First-principles data

Within DFT-LDA, Si₅C₂Ge₂Sn (R3m) (remark: doubtful: it includes the strain energy of another functional's geometry) is found to have a formation energy per atom of 0.46 eV per atom.
InGa₄P₂As₃ (R3m) (biaxially strained by -2.4% in the (0001) plane) was studied in MACE-MPA-0 (machine-learned potential), where its strain-induced change in total energy equals 12.88 meV atom⁻¹ and its half-trace of the in-plane stress tensor (compression negative) equals -3.757 GPa.
Within PET-OMat-S (machine-learned potential), ReNi5 (P-62m) is found to have a Hill-averaged shear modulus GH of 89.91 GPa, an isotropic Young's modulus in the Voigt–Reuss–Hill (VRH) scheme of 239.1 GPa, an elastic constant C11 of 382.3 GPa, an elastic constant C12 of 185.7 GPa, an elastic constant C13 of 140.5 GPa and an elastic constant C33 of 408.7 GPa.
BaO (barium monoxide) (P4₂/mnm) was studied in SevenNet-0 (machine-learned potential), where its lowest zone-centre optic mode frequency (negative when imaginary) equals 25.08 1/cm.
TiFe2Co2Au (Imm2) was studied in PBEsol+SOC (remark: doubtful), where its density of electronic states g(E) within roughly 0.2 eV on either side of the Fermi level equals 0.796 states/eV per atom, its largest on-site spin moment equals 2.297 μB and its largest single-atom μ_orb (magnitude) equals 0.051 μB.
Within WC, Rb₂CdF₂Br₂ (I4/mmm) is found to have a calculated band gap Eg of 3.13 eV.
Within AM05, KLiTlSb (R3m) is found to have an elastic constant C33 of 17.74 GPa, an elastic constant C44 of 6.33 GPa, a Poisson's ratio (Voigt–Reuss–Hill average) of 0.276, a polycrystalline P-wave velocity of 2.403 km s⁻¹, an aggregate shear-wave velocity VS of 1.336 km s⁻¹ and a Debye temperature (elastic) of 138.8 K.
BaPdP (P63/mmc) was studied in DFT (PBEsol), where its mean atomic volume equals 23.5 Å3/atom.
Within DFT (r2SCAN), Mo₂RuNi (Pmmm) is found to have a mean atomic volume of 13.8 Å3/atom.
Within DFT (PBEsol), Ga₂MoWO₈F₂ (P4̄m2) (+0.8% axial strain in the [100] direction) is found to have a lowest zone-centre optic mode frequency (negative when imaginary) of -59.31 1/cm.
Hf5ZrC2 (C2/m) was studied in DFT (PBEsol), where its calculated band gap Eg equals 0.00 eV.
Within TASK, LiSr₂AgO₄ (P4/mmm) is found to have a calculated lowest direct bandgap of 1.441 eV.
KLaSeTe (R3m) was studied in DFT-LDA, where its calculated lowest direct bandgap equals 2.020 eV.
ScNi5 (F-43m) (+0.8% biaxial strain in the (111) plane) was studied in hybrid DFT (HSE06), where its calculated band gap Eg equals 0.00 eV.
Within PBEsol0, CuAlBr₄ (copper(I) tetrabromoaluminate) (I4̄) (lattice fixed to that of CuAlCl₄) is found to have a calculated band gap Eg of 4.99 eV. As measured, unstrained CuAlBr4 (P-42c) has an optical gap of 4.39 eV (powder, diffuse reflectance onset).
Within r2SCAN+D3(BJ)+SOC, TaNbGe (Fmmm) is found to have a mean atomic volume of 16.6 Å3/atom.